Calculated properties

crystal  symmetry  system  method  remark  result  lab value
L12 PtPd3  Pm-3m  -  PET-OMat-S (machine-learned potential)  -  B_0 181 GPa  -
Sc3Al2N5  C2/m  -  GGA-PBEsol  -  mean distance d_avg of the 6 nearest atoms from the Al site 2.111 Å  -
MnSbS2Br  C2/m  spins alternating (001) planes  GGA-PBE  -  highest spin magnetic moment among all atomic sites 4.143 Bohr magnetons  -
magnesium cobalt oxide MgCo2O3  No. 36  -  GGA-PBE  -  cell volume per atom 11.6 Å^3/atom  -
Sr4SSe3  No. 166  uniaxially strained by -1% along [11-20]  GGA-PBE  -  reciprocal of the direction-averaged inverse hole effective mass 0.462 mₑ; E_strain 0.645 meV per atom; stress along the uniaxial loading direction (positive for tension) -0.638 GPa  -
cubic rubidium zinc fluoride  -  -  WC+SOC  doubtful  reciprocal of the direction-averaged inverse hole effective mass 1.148 mₑ  -
cubic lithium sulfide  -  biaxial ε_∥ = -1%, (001) plane  GGA-PBEsol  -  E_strain 0.916 meV per atom; mean in-plane normal stress in the tension-positive convention -0.989 GPa  -
rutile SnO2  P42/mnm  +1% biaxial strain in the (001) plane  GGA-PBEsol  -  calculated minimum vertical band gap 0.833 eV  unstrained SnO2 (P42/mnm): band gap = 3.6 eV (300 K, optical)